Calculated properties

When monoclinic sodium antimony disulfide (input structure in space group C2/c) is calculated with DFT (r2SCAN), the ΔE (vs. C2/m phase) is -25.81 meV/atom.
We ran rMS-RPBEl on C7H7NO2S4 in P21/c (remark: doubtful) and found that its electron effective mass m* is 3.77 m_e.
We ran DFT (PBEsol) on BaAl2Ga2O7 in P63/m (at a pressure of 4.5 GPa) and found that its mean atomic volume is 12 Å³ per atom.
We ran r2SCAN+rVV10 on LaLuAl2O6 in Imm2 and found that its mean atomic volume is 10 Å³ per atom.
When Cu3IrAl8 in Pm-3m is calculated with DFT (PBEsol) (remark: without LO-TO splitting), the highest-frequency Γ mode without LO–TO splitting is 345 cm⁻¹.
We ran evGW0@r2SCAN on ScBiO4 in Cmmm and found that its strong-absorption edge at α = 10 × 10⁴ cm⁻¹ is 3.462 eV, its power reflection coefficient at 589 nm is 14.71 %, its real refractive index (589 nm) is 2.245, its optical extinction coefficient at a wavelength of 589 nm is 0.001, its real refractive index (193 nm) is 2.201 and its optical extinction coefficient at a wavelength of 193 nm is 0.518.
When Sc2PBi in P63/mmc is calculated with TM, the formation energy per atom is -1.1 eV atom⁻¹.
We ran DFT (r2SCAN) on In4Cd3 in R-3m (at a pressure of 1.5 GPa) and found that its ρ is 7.763 g/cc, its mean distance to the closest neighbouring atom is 3.106 Å and its volumetric change is -3.754 %.
When Mg7Pb in P-6m2 is calculated with DFT (PBEsol), the mean atomic volume is 23 Å³ per atom.
We ran DFT (r2SCAN) on Mo3Re5 in P4/mmm (lattice fixed to that of Mo3Cr5) and found that its near-Fermi-level density of states (DOS, window half-width ≈ 0.2 eV) is 0.715 states/eV per atom.
When MoIr3Pt4 in I4/mmm is calculated with DFT (r2SCAN), the power reflection coefficient at 589 nm is 73.33 %, the real refractive index (589 nm) is 3.007, the optical extinction coefficient at a wavelength of 589 nm is 5.390, the real refractive index (193 nm) is 1.062 and the optical extinction coefficient at a wavelength of 193 nm is 1.907.
When Ca2Au2AsSb in P3m1 is calculated with MN15-L, the calculated E_g is 0.0 eV.
When LaOs2Hg2C in P4/mmm (lattice fixed to that of LaOs2Zn2C) is calculated with hybrid DFT (HSE06), the calculated E_g is 0.0 eV.
We ran rVV10 on C9H4ClN3S2 in P21/c and found that its mean atomic volume is 13 Å³ per atom.
When ordered Ge0.9Sn0.1 in I-4 ((001) plane strained biaxially by -0.8%) is calculated with PBEsol+SOC, the calculated E_g is 0.0 eV. Experiment gives Ge0.9Sn0.1 (alloy, Fd-3m) a smallest direct gap of 0.53 eV (film, 59 nm, 82 K, photovoltage spectroscopy).
When CsCl-type cadmium oxide (at a pressure of 3 GPa) is calculated with M06-SX, the mean atomic volume is 12 Å³ per atom. In the lab, CdO (Fm-3m) at ambient pressure shows a volume of 12.94 Å³/atom (diffraction).